First-principles data

Calculations on Ti2Ni-type Hf2Co with DFT (r2SCAN) yield a shear modulus of 55 GPa and a Young's modulus of 146 GPa.

Calculations on Cr2TiSe4 (#12) with DFT (r2SCAN) yield a largest atomic moment of 3.16 μB, a magnetisation of 0.66 T, a size of the spin polarisation at Fermi level of 100 % and a lead of parallel spins over the best other order of 26 meV per magnetic atom.

In experiments on PbTe (Fm-3m), the volume is 33.60 Å³/atom (diffraction). Calculations on B1 PbTe with the RPA on the volume (on r2SCAN's orbitals) yield a volume by the RPA of 34.06 Å³ per atom.

Calculations on LaGdO2 (#141) with DFT (r2SCAN) yield an energy of formation of -3.0 eV per atom.

Calculations on a HgInAsSe(10-11) slab (#160) with r2SCAN+rVV10 yield a surface energy of 0.6 J/m².

With DFT (r2SCAN), we obtain for Cu2In2Se3S (#5) a net moment of 0.0 μB per atom.

With DFT (r2SCAN), we obtain for NiPdSi (#129) a calculated band gap of 0.0 eV.

Calculations on Pb3TiO5 (#4) with G0W0 with spin-orbit coupling yield a calculated band gap of 3.8 eV.

Calculations on Cs5AgO2Te (P4/mmm) with hybrid DFT (HSE06) yield a calculated least direct gap of 2.26 eV.

With r2SCAN+U, we obtain for LiMn2(PO4)2·2H2O (#1) a net moment of 0.0 μB per atom.

Calculations on a Mo4N3(110) slab (#44) with DFT (r2SCAN) yield a work function of 4.5 eV.

With hybrid DFT (HSE06), we obtain for PrCrO4 (#141) (remark: 4f moments left out) a largest atomic moment of 0.75 μB, a magnetisation of 0.00 T and a lead of parallel spins over the best other order of -7 meV per magnetic atom.

With hybrid DFT (HSE06), we obtain for Bi12TiO20 (I23) a calculated least direct gap of 3.95 eV.

When BiF3 (phase not stated) is measured, the density is 8.3 g/cm³ and the cohesive energy is 3.47 eV per atom (heats of formation). Calculations on β-BiF3 with DFT (r2SCAN) yield a density of 7.94 g/cm³, an energy above competing phases of -314 meV/atom and a cohesive energy of 3.84 eV/atom.

Calculations on a SrCoRuO5(13-4) slab (#15) with DFT (r2SCAN) (remark: perhaps lowered by a distortion) yield a surface energy of 1.1 J/m².

With hybrid DFT (HSE06), we obtain for BaSiO3 (#62) a calculated band gap of 5.9 eV.